Calculated properties

Compound & Space group & Case & lab value & Method & Remark & Result \\
\hline
Cr2N & P4_2/mnm & - & Cr2N (P-31m): formation enthalpy = -126 kJ/mol (298 K) & PET-OMat-S (machine-learned potential) & - & formation enthalpy -0.35 eV atom⁻¹ \\
KSbI4 & C2/m & - & - & TM & - & calculated lowest direct band-gap energy E_dir 1.738 eV \\
Al3PAsSb & P3m1 & - & - & PET-OMAD-S+D3(BJ) (machine-learned potential) & - & formation enthalpy -0.25 eV atom⁻¹ \\
In2GaBP4 & I-42m & - & - & PET-OMAD-S (machine-learned potential) & - & average volume per atom 19.9 Å³/atom \\
C8H8Br4 & P2_1/c & +2.25% isotropic strain within the (001) plane & - & HSE06+D3 & - & calculated lowest direct band-gap energy E_dir 4.566 eV; mh* (harmonic average over directions) 1.789 m_e; E(ε) − E(0) 0.675 meV/atom; mean in-plane stress (negative in compression) 0.431 GPa \\
Rh8HfIn3 & P3m1 & - & - & DFT-r2SCAN & - & density 11.46 g/cm³; ⟨dNN⟩ 2.696 Å; lattice constant a 5.196 Å; unit-cell parameter c 8.342 Å; average distance from the In site to its 16 nearest neighbors 3.062 Å \\
Cu3Ag & C2/m & +2.4% isotropic strain within the (001) plane & - & DFT-HSE06 & - & calculated E_gap 0.00 eV \\
W2S3Se & Cm & -1.2% isotropic strain within the (100) plane & - & r2SCAN+D3(BJ) & doubtful & average electron effective mass 0.51 m_e \\
Sc2S2Se & Immm & - & - & PET-MAD-S 1.6 (machine-learned potential) & - & lowest ω_opt(Γ) (< 0 if imaginary) 71.08 1/cm \\
Ca2Cs2H2Cl3F & C2/m & - & - & DFT-PBEsol & - & average volume per atom 24.8 Å³/atom \\
Mg3WPt12 & P4/mmm & - & - & EAM (force field) & - & shear modulus (VRH average) 42.78 GPa; Hill-averaged Young's modulus 119.8 GPa; elastic stiffness constant C11 235.6 GPa; elastic stiffness constant C12 182.7 GPa; elastic stiffness constant C13 182.5 GPa; elastic stiffness constant C33 235.9 GPa \\
Al4AsSb3 & Pmm2 & - & - & DFT-HSE06 & - & calculated E_gap 1.46 eV \\
GeSn5C2 & Pm & - & - & DFT-HSE06 & - & calculated E_gap 0.00 eV \\
Cd3MgO & Pm-3m & - & - & DFT-HSE06 & - & average volume per atom 20.3 Å³/atom \\
InAlB8P6Sb4 & Pm & ε_[010] = +1%, uniaxial & - & DFT-HSE06 & - & largest Sb–ligand distance in the first coordination shell 2.256 Å; average Poisson strain -0.151 % \\
MnSrTeO6 & P312 & - & - & SevenNet-0 (machine-learned potential) & - & bulk elastic modulus 85 GPa \\
BiLuSi2O7 & C2 & - & - & rVV10 & - & calculated lowest direct band-gap energy E_dir 3.616 eV \\
L10 PtFe & P4/mmm & +1.5% [110]/[001] shear strain & PtFe (P4/mmm): ordered moment = 2.8 μB (for Fe, by neutron diffraction, on a bulk sample) & DFT-PBEsol & - & density of electronic states g(E) within roughly 0.2 eV on either side of the Fermi level 0.636 states/eV per atom; mean magnitude of the group velocity on the Fermi surface 5.076 10⁵ m/s; spin polarisation in the vicinity of the Fermi level -36.31 %; largest single-site spin moment (m_max) 2.819 Bohr magnetons; E(ε) − E(0) 1.135 meV/atom; stress in shear 1.930 GPa \\
SnGaInZnN4 & Pm & - & - & CAM-B3LYP & - & calculated E_gap 3.50 eV \\
GaSe2 & P1 & ε_[100] = +1.6%, uniaxial & - & DFT-HSE06 & - & average electron effective mass 0.25 m_e \\
Mg3ZnV2O8 & R-3m & +2.4% uniaxial strain along [0001] & - & PBEsol+U & - & largest single-site spin moment (m_max) 1.156 Bohr magnetons \\
Ta3O8 & Pmma & ε_[010] = -1.5%, uniaxial & unstrained Ta3O8 (Pmma): volume = 13.02 Å³/atom (diffraction) & DFT-HSE06 & - & average volume per atom 13.3 Å³/atom \\
PdNiCo2 & P4/nmm & - & - & DFT-PBEsol & - & total magnetic moment per atom 1.10 μ_B/atom \\
BiPO4 & Cmcm & - & - & DFT-r2SCAN & - & median optical transition energy 7.987 eV \\